## Ni7Ti2 (space group P-31m)
DFT-r2SCAN results
ρ_calc: 8.27 g cm⁻³
energy above the lowest-energy combination of other phases: 20 meV/atom
crystal binding energy relative to isolated atoms: 5.05 eV/atom
DOS(E_F): 0.27 per eV per atom

## Pd2Rh2Zr (space group Cmmm), (010) face
DFT-r2SCAN results
work function φ: 4.4 eV

## Ca7BeMn8Te8O48 (space group P3), (10-11) surface
r2SCAN+U results
remark: may be polar
surface energy: 1.1 J/m²

## In4IrLi3Pd4Zn4 (space group Fm-3m)
rev-vdW-DF2 results
ρ_calc: 8.91 g cm⁻³
energy above the lowest-energy combination of other phases: 41 meV/atom
DOS(E_F): 0.32 per eV per atom

## AlGeTe (space group R-3m)
r2SCAN+D4 results
ρ_calc: 4.44 g cm⁻³
energy above the lowest-energy combination of other phases: -35 meV/atom

## B2LaRh2 (space group I4/mmm), (116) face
DFT-PBEsol results
work function φ: 3.6 eV

## Ba3Lu3IrO9 (space group R3)
DFT-r2SCAN results
formation energy: -3.0 eV/atom

## Al4As6Ga3Sb (space group Imm2)
DFT-HSE06 results
computed direct gap E_g^dir: 1.38 eV
computed E_g^SOC: 1.34 eV
ρ_calc: 4.44 g cm⁻³
energy above the lowest-energy combination of other phases: 15 meV/atom

## copper(I) perrhenate (space group Fd-3m)
DFT-r2SCAN results
G-modulus: 15 GPa

## Ga2W (space group Cmcm), (010) face
DFT-r2SCAN results
work function φ: 4.3 eV

## CsPrTe2 (space group R-3m)
r2SCAN+rVV10 results
remark: 4f moments left out
magnetic moment per atom: 0.0 μB per atom

## K3LuF6 (space group Ia-3)
DFT-HSE06 results
computed E_gap: 8.0 eV

## CoGe4Ni3 (space group Pm)
DFT-r2SCAN results
ρ_calc: 8.29 g cm⁻³
energy above the lowest-energy combination of other phases: 0 meV/atom
crystal binding energy relative to isolated atoms: 4.50 eV/atom
DOS(E_F): 0.31 per eV per atom

## Ni3(Se2O7)(SeO4)2 (space group C2/c)
r2SCAN+U+rVV10 results
remark: the magnetic order is undecided
magnetic moment per atom: 0.0 μB per atom

## O5SSeSm2Zr2 (space group P4/nmm), N replacing O
the study of a defect (r2SCAN, against HSE06's band edges) results
defect formation energy for a midgap Fermi level, minimized over the allowed atomic chemical potentials: 0.45 eV

## BLiO4Zn2 (space group I-42m), missing O atom
r2SCAN, against HSE06's band edges results
oxygen-vacancy donor ionization energy (E_C − E_D): 2.28 eV
depth of the defect's deepest level from the nearer band edge: 2.37 eV

## Ni2O14Re2SnTe (space group P3), (0001) face
HSE06, as a correction to r2SCAN+U+rVV10 results
ionization energy (HSE06): 9.96 eV
hybrid-functional (HSE06) electron affinity at the most stable facet: 5.59 eV

## Ir2OTi3V (space group Fd-3m), (311) face
DFT-r2SCAN results
surface energy: 2.5 J/m²

## Bi2O14SbSe2V (space group P-31c)
DFT-HSE06 results
computed E_g^SOC: 1.87 eV

## trirutile magnesium tantalate
DFT-HSE06 results
computed E_gap: 4.4 eV
experiment: band gap = 4.28 eV (absorption edge in optical transmission)

## Gd2H2KS2 (space group R-3m)
DFT-r2SCAN results
formation energy: -1.5 eV/atom

## Th4TiN5 (space group Pmmn), dilute O solute
DFT-r2SCAN results
N-site substitutional solution enthalpy of O: -5.36 eV
heat of solution of oxygen on the nitrogen sublattice at the solubility limit: 0.66 eV
O_N defect relaxation volume ΔV_rel: -1.9 Å3

## BaCa2P2 (space group P-3m1)
LAK results
ρ_calc: 2.97 g cm⁻³
energy above the lowest-energy combination of other phases: -52 meV/atom

## GaTe4Tl3 (space group I-42m), (110) face
r2SCAN+rVV10 results
E_vac − E_VBM: 4.5 eV